r2SCAN gives PdF3 (R-3) an average volume per atom of 12.8 Å^3/atom. As measured, PdF3 (R-3c) has a volume of 12.78 Å³/atom (diffraction).
r2SCAN+U fit to orders, Monte Carlo gives K2NiMnCl6 (P4/m, tetragonal) a Néel temperature T_N from a fit to the energies of magnetic orderings of 196 K.
AFQMC on cohesion (with the RPA's size correction) predicts that CaBe2AsP (P3m1) has an auxiliary-field QMC cohesive energy E_coh of 3.87 eV atom⁻¹ and a fraction of the cohesive energy due to electron correlation of 37 %.
r2SCAN+rVV10 predicts that ordered TlAgI0.5Cl1.5 (Fmm2, orthorhombic) has an average volume per atom of 26.7 Å^3/atom.